* Cd$_{5}$MgS$_{4}$Te$_{2}$ (space group Cm, No. 8): mBEEF cell volume per atom 28.3 Å3/atom
* Cd$_{3}$Mg$_{2}$S$_{4}$Se (space group Imm2, No. 44), +1.5% biaxial strain in the (001) plane: r2SCAN-L calculated band gap 1.92 eV
* arsenopyrite-type iridium pernitride, -1.2% biaxial strain in the (010) plane: CHGNet 0.3.0 (machine-learned potential) (remark: doubtful) cell volume per atom 9.1 Å3/atom
* Cu$_{4}$SbSn (space group P4/mmm, No. 123), on the lattice of Ag4SnSb: DFT-r2SCAN density of states within about 0.2 eV of the Fermi energy 0.400 states/eV per atom
* HfS$_{6}$Ti$_{2}$ (space group R$\bar{3}$, No. 148), on the lattice of HfZr2S6: optB88-vdW (remark: doubtful: the cells may differ in a second way, such as a distortion that only some of them made, so their differences needn't come from the stated change) lowest zone-center optical phonon frequency (negative if imaginary) 65.52 cm^-1
* Al$_{3}$GaN$_{3}$P (space group Amm2, No. 38), at 10 GPa: LAK cell volume per atom 12.2 Å3/atom
* CuMg$_{3}$Pd$_{2}$ (space group P4/mmm, No. 123): DFT-PBEsol lowest zone-center optical phonon frequency (negative if imaginary) 92.77 cm^-1, phonon resistivity ρ$_{ph}$ perpendicular to c at T = 300 K 6.068 μΩ-cm, ρ$_{c}$ (phonon-limited, 300 K) 5.300 μΩ-cm, λ 0.248, electronic mean free path at T = 300 K 20.05 nm
* Ga$_{4}$HfSb$_{4}$Ta$_{3}$ (space group I4mm, No. 107): HISS calculated band gap 0.00 eV
* TiZnZr$_{2}$ (space group P4/mmm, No. 123): PET-MAD-S 1.6 (machine-learned potential) isotropic shear modulus μ (Hill approximation) 25.21 GPa, VRH-averaged elastic modulus E 69.37 GPa, elastic stiffness constant C$_{11}$ 125.5 GPa, elastic stiffness constant C$_{12}$ 66.40 GPa, elastic stiffness constant C$_{13}$ 90.24 GPa, elastic stiffness constant C$_{33}$ 96.09 GPa
* Zr3NbCN3 (space group Amm2): LDA (VWN) density of states within about 0.2 eV of the Fermi energy 0.329 states/eV per atom
* CuPdZr (space group I4mm, No. 107): PET-MAD-S 1.6 (machine-learned potential) elastic stiffness constant C$_{44}$ 41.27 GPa, Poisson's ratio (Hill) 0.360
* IrO$_{4}$Ta (space group I4$_{1}$md, No. 109): DFT-r2SCAN calculated direct gap E$_{g}$,dir 1.410 eV
* KLaO$_{6}$Sn$_{2}$ (space group Imm2, No. 44): DFT (LDA) heat of formation -2.33 eV/atom
* C11b molybdenum digermanide, -2.4% uniaxial strain along [100]: PET-MAD-S 1.6 (machine-learned potential) cell volume per atom 14.8 Å3/atom; vs experiment: unstrained MoGe2 (Pnma): volume 15.65 Å³/atom (diffraction)
* Na2TiCl6 (space group P-3m1): DFT-r2SCAN (remark: doubtful: two programs disagree under PBEsol) c 5.963 Å
* Sr2Ca4TeSe2S3 (space group C2): DFT-HSE06 calculated band gap 2.94 eV
* Te$_{2}$V$_{3}$ (space group I4/mmm, No. 139): r2SCAN+rVV10 (remark: without LO-TO splitting) maximum zone-center phonon frequency (no LO-TO splitting) 345 cm^-1
* Hg7S2Se3Te2 (space group R3m): Stillinger-Weber (force field) (remark: without LO-TO splitting) maximum zone-center phonon frequency (no LO-TO splitting) 330 cm^-1
* InGa (space group Cmcm), on the lattice of InAl: DFT-PBEsol calculated band gap 0.00 eV
* CsHgNaSe$_{2}$ (space group I$\bar{4}$m2, No. 119): DFT-r2SCAN calculated direct gap E$_{g}$,dir 0.957 eV
* Pd7Tl (space group I4/mmm): DFT-HSE06 lowest zone-center optical phonon frequency (negative if imaginary) 77.71 cm^-1
* SnGe4 (space group R3m), -1.6% uniaxial strain along [0001]: revTPSS density of states within about 0.2 eV of the Fermi energy 0.042 states/eV per atom
* GdPdZn2Al (space group Imm2): DFT-HSE06 heat of formation -0.58 eV/atom
* MoNi (space group P2$_{1}$/m, No. 11): PET-OMat-S (machine-learned potential) isotropic shear modulus μ (Hill approximation) 81.05 GPa, VRH-averaged elastic modulus E 218.1 GPa, Poisson's ratio (Hill) 0.345, polycrystalline longitudinal elastic wave velocity v$_{l}$ 5.920 km/s, transverse sound velocity v$_{t}$ of the polycrystalline aggregate 2.877 km/s, Debye characteristic temperature from elastic data 408.1 K
* CrNbWN3 (space group P3m1): DFT-PBEsol (remark: not the ground state; doubtful; without LO-TO splitting) maximum zone-center phonon frequency (no LO-TO splitting) 598 cm^-1
* Cu$_{2}$GeMgS$_{2}$Te$_{2}$ (space group Fmm2, No. 42), on the lattice of Cu2CdGeS2Te2: SevenNet-l3i5 (machine-learned potential) lowest zone-center optical phonon frequency (negative if imaginary) 43.44 cm^-1
* AgPdRhZr (space group Pmmm, No. 47): PET-MAD-S 1.6 (machine-learned potential) cell volume per atom 16.3 Å3/atom
* Al$_{2}$As$_{5}$B$_{2}$Ga (space group R3m, No. 160), on the lattice of InAl2B2As5: MACE-MPA-0 (machine-learned potential) (remark: without LO-TO splitting) maximum zone-center phonon frequency (no LO-TO splitting) 415 cm^-1
* Al$_{4}$IrSi$_{2}$Y (space group P4/mmm, No. 123): DFT (LDA) cell volume per atom 17.1 Å3/atom
* ordered ZnS$_{0.75}$Te$_{0.25}$ (space group R3m, No. 160): DFT (LDA) cell volume per atom 20.7 Å3/atom
* MgPtSc (space group I4mm, No. 107): optPBE-vdW heat of formation -0.82 eV/atom
* CdCu$_{2}$SeSnTe$_{3}$ (space group Cm, No. 8), +3% uniaxial strain along [010]: DFT-r2SCAN length of lattice vector a 8.703 Å, cell parameter along the b axis 8.972 Å, c 7.353 Å, D$_{calc}$ 5.854 g cm⁻³, mean nearest-neighbor separation 2.558 Å, smallest first-neighbour distance of selenium 2.456 Å